Computed values

Task: estimate the WC result for CsLiCdS2 [P3m1].
Answer: heat of formation -1.05 eV/atom

Q: What does PBEsol give for La3 O1 Sc1 [Pm-3m, cubic]?
A: The electron-phonon resistivity at 300 K is 26.3 uOhm cm.

Q: What does r2SCAN give for Hg3 S1 Te2 [C2, monoclinic] (remark: without LO-TO splitting)?
A: The highest phonon wavenumber at q = 0 (without LO–TO splitting) is 317 cm^-1.

Q: What does PBEsol give for Ga2 N7 Sc2 Y3 [R-3m, rhombohedral]?
A: The C<sub>13</sub> is 98.77 GPa, the C<sub>33</sub> is 369.5 GPa, the C<sub>44</sub> is 84.85 GPa, the polycrystalline Poisson's ratio ν (Hill average) is 0.309, the polycrystalline longitudinal sound velocity is 7.150 km/s and the polycrystalline shear wave velocity is 3.761 km/s.

Q: What does r2SCAN give for Ca2 Sb2 Sr1 [P-3m1, trigonal]?
A: The min. optical phonon freq. at Γ (imag. as negative) is 74.99 cm^-1, the average lattice thermal conductivity at 300 K is 2.766 W m-1 K-1, the lattice contribution to the thermal conductivity normal to the c axis at 300 K is 2.646 W m-1 K-1, the lattice thermal conductivity parallel to c (300 K) is 3.007 W m-1 K-1 and the Tr(κ<sub>L</sub>)/3 at 300 K with zero isotopic mass variance is 2.783 W m-1 K-1.

Q: What does PET-MAD-S 1.6 (machine-learned potential) give for Ga1 Li2 [Cmcm, orthorhombic] (-2% axial strain in the [010] direction)?
A: The min. optical phonon freq. at Γ (imag. as negative) is 69.14 cm^-1.

Experiment gives CaCN2 (R-3m) a highest zone-centre phonon of 2031 cm⁻¹ (powder, IR absorption).
Q: What does PBEsol give for CaCN<sub>2</sub> (calcium cyanamide) [R-3m, rhombohedral] (remark: without LO-TO splitting)?
A: The highest phonon wavenumber at q = 0 (without LO–TO splitting) is 2074 cm^-1.

Task: estimate the SevenNet-0 (machine-learned potential) result for Ag2 B1 In1 O4 [I-4, tetragonal] (remark: doubtful: the cell is unstable against strain in DFT).
Answer: compression modulus 119 GPa

Task: estimate the RPA@r2SCAN result for CoNiGe2Si2 [R-3m].
Answer: heat of formation -0.17 eV/atom

Q: What does PBEsol give for Al1 H1 Na1 Sb1 [R3m, rhombohedral] (remark: doubtful)?
A: The min. optical phonon freq. at Γ (imag. as negative) is 75.95 cm^-1.

Task: estimate the HSE06 result for Au1 Cu1 Li1 P1 Se4 [I-4, tetragonal].
Answer: atomic volume 22.4 Å^3/atom

Q: What does Stillinger-Weber (force field) give for Cd8 S6 Se1 Te1 [R3m, rhombohedral] (+2% axial strain in the [0001] direction)?
A: The elastic strain energy is 3.177 meV atom⁻¹ and the σ (uniaxial, tension positive) is 1.945 GPa.